DFT results

In2NP (space group P3m1)
functional: PBE
unit-cell parameter a: 3.883 angstrom
cell length c: 6.430 angstrom

HgCdS2 (space group R3m)
functional: PBEsol
unit-cell parameter a: 4.148 angstrom
cell length c: 20.26 angstrom
ρ: 6.223 g cm⁻³
⟨dNN⟩: 2.534 angstrom
shortest interatomic distance d_min: 2.529 angstrom

SnSe2O6 (space group P21/c)
functional: PBEsol
unit-cell parameter a: 4.809 angstrom
unit cell dimension b: 8.594 angstrom
cell length c: 7.015 angstrom
ρ: 4.568 g cm⁻³
⟨dNN⟩: 1.761 angstrom
conventional-cell β: 110.9 deg
measured: a = 4.784, b = 8.529, c = 6.943 Å (single crystal, single-crystal X-ray diffraction, on the paper's own axes), density 4.68 g/cm³ (β, monoclinic, single crystal, calculated from X-ray cell)

SnHfS4, (110)-oriented film, about 8 Å thick ({100} on the underlying cubic axes)
functional: PBEsol
unit-cell parameter a: 7.302 angstrom
unit cell dimension b: 7.302 angstrom
⟨dNN⟩: 2.439 angstrom
vertical height h between the lowest and highest atoms: 5.892 angstrom

Re2N (space group P63/mmc)
functional: PBEsol
unit-cell parameter a: 2.831 angstrom
cell length c: 9.803 angstrom
ρ: 18.87 g cm⁻³
⟨dNN⟩: 2.161 angstrom
shortest interatomic distance d_min: 2.161 angstrom
measured: a = 2.83, c = 9.88 Å (synchrotron powder X-ray diffraction)

Rb3KSe2Br6Cl6 (space group R3m)
functional: PBE+D3(BJ)
unit-cell parameter a: 7.293 angstrom
cell length c: 35.33 angstrom

In2ZnS4, S-site Se (SeS) (next to 3 Zn) in a sheet, 1 in 16
functional: PBE
unit-cell parameter a: 3.936 angstrom
vertical height h between the lowest and highest atoms: 9.980 angstrom
average nearest-neighbor distance at the 3-coordinate dopant site: 2.403 angstrom
relative variation of the area per atom: 0.877 %

RuRhGa2 (space group Fm-3m)
functional: PBEsol
unit-cell parameter a: 5.976 angstrom

GaAlAs2 (space group Cm), Ga-site Si (SiGa) (site 1 of 2), 25% Si
functional: r2SCAN
unit-cell parameter a: 14.79 angstrom
unit cell dimension b: 4.011 angstrom
cell length c: 6.954 angstrom
average nearest-neighbor distance at the 4-coordinate dopant site: 2.425 angstrom
volumetric strain based on volume per atom: -0.314 %

rock-salt TaC (space group Fm-3m), C-site P (PC), 1 in 16
functional: PBEsol
unit-cell parameter a: 4.481 angstrom
average nearest-neighbor distance at the 6-coordinate dopant site: 2.406 angstrom
volumetric strain based on volume per atom: 2.900 %

8H-SiC (space group P63mc)
functional: r2SCAN
unit-cell parameter a: 3.079 angstrom
cell length c: 20.14 angstrom
measured: a = 3.079, c = 20.147 Å (8H1 (ccch stacking))

NiFe3Si2 (space group Amm2)
functional: PBEsol
unit-cell parameter a: 3.886 angstrom
unit cell dimension b: 3.886 angstrom
cell length c: 8.430 angstrom
ρ: 7.367 g cm⁻³
⟨dNN⟩: 2.352 angstrom
shortest interatomic distance d_min: 2.336 angstrom